Calculated properties

We ran vdW-DF2 on a neutral V_Sb center (4-fold site) in lanthanum silver antimonide (LaAgSb2) (space group #129) (supercell size: 32 atoms, reference: pure elements) (remark: doubtful: it includes the strain energy of another functional's geometry) and found that its ΔEf is 0.8 eV.
We ran MACE-MPA-0 (machine-learned potential) on a (001) slab of Ni (slab thickness = 5.2 Å) and found that its E_surf is 2.6 J m-2. In experiments on Ni (Fm-3m), the mean surface energy is 1.81 J/m² (at the melting point).
We ran r²SCAN on a Ge_Sn center in rutile SnO2 (site fraction 1/8) and found that its substitutional energy is 0.6 eV.
We ran PBE+rVV10L on a (010) slab of tantalum oxide (Ta2O5) (space group #65) (slab thickness = 13.1 Å) and found that its conduction band minimum below the vacuum level is 4.7 eV. When Ta2O5 (phase not stated) is measured, the electron affinity is 3.3 eV.
When a (100) slab of hafnium vanadium oxide (HfVO4) (space group #65) (slab thickness = 6.5 Å) is calculated with PET-OMat-S (machine-learned potential), the E_surf is 0.6 J m-2.
We ran PET-MAD-S 1.6 (machine-learned potential) on the (11-20) surface of GeSi4C (space group P3m1) (5.5 Å film) and found that its E_surf is 1.2 J m-2.
We ran GGA-PBE on magnesium oxide (MgO) and found that its calculated direct gap Eg,dir is 4.852 eV. In experiments on MgO (Fm-3m), the band gap is 7.8 eV.
We ran GGA-PBEsol on a (101)-oriented film of barium manganese phosphide (BaMn2P2) (≈11-Å-thick layer) and found that its average DOS within approximately ±0.2 eV of the Fermi level is 0.693 states/eV per atom, its DOS spin polarization near EF is -38.07 % and its largest local magnetic moment (spin contribution) is 2.561 μ_B.
We ran GGA-PBEsol on InAl2P2As (space group P3m1) and found that its unit-cell parameter a is 4.014 Å and its cell length c is 9.812 Å.
We ran r²SCAN on a two-dimensional (2D) nanosheet of beta-CdH2O2 (4 monolayers) and found that its calculated band gap Eg is 2.4 eV. Experimentally, CdH2O2 (P-3m1) has a band gap of 4.45 eV (nanostructure, 40 nm, optical absorption).
We ran r²SCAN+D3(BJ) on gadolinium yttrium antimonide (GdYSb2) (space group #166) and found that its largest local magnetic moment (spin contribution) is 7.064 μ_B.
We ran r²SCAN on a F_O center (1-fold site) in Pb2CuTeO6 (space group #87) (site fraction 1/30) and found that its substitutional energy is -1.8 eV.
We ran GGA-PBEsol on a neutral Y vacancy in Y2AlSi2 (space group C2/m) (under +1.5% of biaxial strain in the (001) plane, 35-atom cell, from the pure elements) and found that its ΔEf is 4.3 eV.
When a (11-20) slab of ordered CaSe0.5Te0.5 (space group #166) (slab thickness = 6.5 Å) is calculated with GGA-PBE, the calculated direct gap Eg,dir is 1.076 eV.
When a (11-20) slab of Be (space group #194) (slab thickness = 6.8 Å) is calculated with GGA-PBEsol, the work function Φ is 4.1 eV. Experiment gives Be (P63/mmc) a work function of 4.98 eV (thermionic).
We ran DFT-LDA on the (111) surface of YSn3 (space group Pm-3m) (5.3 Å film) and found that its mean nearest-neighbour distance is 3.176 Å, its slab thickness d between the centres of the outermost atoms is 2.776 Å and its shortest interatomic distance d_min is 3.155 Å.
When the (10-10) surface of CV2 (space group P-3m1) (7.5 Å film) is calculated with GGA-PBEsol, the E_surf is 3.6 J m-2.
We ran DFT-LDA on a neutral Cd_i center in Cd3S2Se (space group #156) (supercell size: 36 atoms, reference: pure elements) (remark: doubtful: it includes the strain energy of another functional's geometry) and found that its ΔEf is 1.3 eV.
We ran r²SCAN on the (110) surface of chalcopyrite AgAlSe2 (space group I-42d) (8.5 Å film) and found that its calculated band gap Eg is 2.2 eV. When bulk AgAlSe2 (I-42d) is measured, the band gap is 2.7 eV (powder, diffuse reflectance).
When a (101) slab of β-Sn (slab thickness = 11.3 Å) is calculated with GGA-PBE, the work function Φ is 4.0 eV. In the lab, Sn (I41/amd) shows a work function of 4.4 eV (clean surface in vacuum).
When a (11-20) slab of lithium niobium sulfide (LiNbS3) (space group #148) (slab thickness = 12.3 Å) is calculated with HSE06@PBE, the valence band maximum below the vacuum level is 6.8 eV.
When ordered CdSe0.2Te0.8 (space group #160) is calculated with bond-order (force field), the bulk modulus K is 39 GPa.
We ran PBE+D3 on the (10-10) surface of wurtzite InN (space group P63mc) (15.5 Å film) and found that its valence band maximum below the vacuum level is 5.1 eV.
We ran PET-MAD-S 1.6 (machine-learned potential) on calcium cadmium germanide (CaCd3Ge) (space group #129) and found that its V/N is 24 Å³/atom.
When Sn3PtSe2S6 (space group #166) is calculated with GGA-PBEsol, the calculated band gap Eg is 0.5 eV.
We ran GGA-PBE on the (0001) surface of beta-Sn3N4 (space group P63/m) (3.4 Å film) and found that its conduction band minimum below the vacuum level is 5.1 eV.
We ran PBE+D3(BJ) on titanium tin selenide (TiSnSe4) (space group #10) and found that its V/N is 23 Å³/atom.
We ran GGA-PBE on a neutral Co_i center in tungsten cobalt silicide (WCoSi4) (space group #123) (24-atom supercell) and found that its average DOS within approximately ±0.4 eV of the Fermi level is 0.351 states/eV per atom, its DOS spin polarization near EF is -3.77 %, its total spin magnetic moment of the cell is 0.712 μ_B and its largest local magnetic moment (spin contribution) is 0.449 μ_B.
We ran SCAN on a (10-10) slab of SiC (space group #194) (slab thickness = 12.4 Å) (remark: doubtful: it includes the strain energy of another functional's geometry) and found that its E_surf is 3.4 J m-2. Experimentally, SiC (hexagonal, P63mc) has a mean surface energy of 3 J/m².
We ran SCAN on a sheet of HfPt2S6 (space group P-31m) (1 layer) and found that its conduction band minimum below the vacuum level is 4.6 eV.
When O substituting for C (next to 6 Ta) in TaNbC2 (space group P-6m2) (1 in 16) is calculated with GGA-PBEsol (remark: doubtful: it includes the strain energy of another functional's geometry), the substitutional energy is -2.7 eV.
We ran GGA-PBEsol on ordered ZnGe0.5Si0.5N2 (space group #7) and found that its calculated band gap Eg is 2.5 eV.